When an atomically thin sheet of ordered WS0.5Se1.5 is calculated with PBEsol, the hole effective mass (harmonic mean over directions) is 0.443 mₑ.
We ran PBE on Na2PtH4 (I4/mmm) (-1.5% biaxial strain in the (100) plane) and found that its CBM effective mass is 0.52 mₑ.
We ran PBEsol on LiMg2Pt (Fm-3m) ((001) plane strained biaxially by +1%, remaining dimensions unchanged) and found that its electronic density of states near the Fermi level (within about 0.2 eV) is 0.370 states/eV per atom, its mean Fermi speed is 8.072 10⁵ m/s, its strain energy is 1.422 meV/atom and its average in-plane normal stress (+ tensile, − compressive) is 1.555 GPa.
When AuGa8Sb (C222) is calculated with PET-OMat-S (machine-learned potential), the compression modulus is 51 GPa.
We ran PBEsol on CdHgZn3Te5 (Cm) and found that its CBM effective mass is 0.05 mₑ.
When ReSTe (R3m) (-1% biaxial strain in the (0001) plane) is calculated with r²SCAN+D3(BJ), the lattice strain Δd/d0 of the (0001) planes is 1.084 %.
We ran PBEsol on WTiO4 (P-4m2) and found that its formation energy per atom is -2.28 eV atom⁻¹.
When MgCAg3 (Pm-3m) is calculated with r²SCAN (remark: doubtful: it includes the strain energy of another functional's geometry), the formation energy per atom is 0.60 eV atom⁻¹.
When ordered In0.6Ga0.4Sb (Cm) is calculated with PET-MAD-S 1.6+D3(BJ) (machine-learned potential), the compression modulus is 46 GPa.
We ran MEAM (force field) on nickel monoaluminide (R-3m) (initial space group C2/m) and found that its G_VRH is 62.21 GPa, its Young's modulus E in the Hill approximation is 162.1 GPa, its C11 is 190.5 GPa, its C12 is 75.17 GPa, its C13 is 130.1 GPa and its C33 is 217.8 GPa. In the lab, NiAl (Pm-3m) shows a shear modulus of 71.5 GPa (polycrystal, 295 K). In the lab, NiAl (B2, Pm-3m) shows a Young's modulus of 206 GPa.
When B6PSb5 (P3m1) is calculated with PET-OMat-S (machine-learned potential), the formation energy per atom is 0.33 eV atom⁻¹.
We ran LDA (VWN) on MoGeSi (I4mm) (under biaxial strain of -2% in the (001) plane) and found that its electronic density of states near the Fermi level (within about 0.2 eV) is 0.163 states/eV per atom and its mean Fermi speed is 4.553 10⁵ m/s.
When ordered Hg0.5Zn0.5S0.5Se0.5 (R3m) is calculated with PET-OMAD-S (machine-learned potential), the formation energy per atom is -0.42 eV atom⁻¹.
When tungsten disulfide (P63/mmc) (under biaxial strain of -2.4% in the (0001) plane) is calculated with PBE+D3(BJ), the average volume per atom is 16.7 Å3/atom. As measured, unstrained WS2 (P63/mmc) has a volume of 17.68 Å³/atom (diffraction).
When rock salt yttrium nitride (Fm-3m) (under biaxial strain of +1.6% in the (001) plane) is calculated with r²SCAN, the calculated smallest direct gap is 1.004 eV. Measurements on unstrained YN (Fm-3m) find a smallest direct gap of 1.45 eV (powder, optical absorption edge).
We ran PBEsol on cubic tungsten(VI) oxide and found that its ν_VRH is 0.276, its polycrystalline longitudinal sound velocity is 7.806 km s⁻¹, its polycrystalline transverse sound velocity is 4.341 km s⁻¹ and its θD from elastic constants is 600.1 K. Experiment gives WO3 (phase not stated) a Debye temperature of 380 K (1 to 55 K, calorimetric, heat capacity).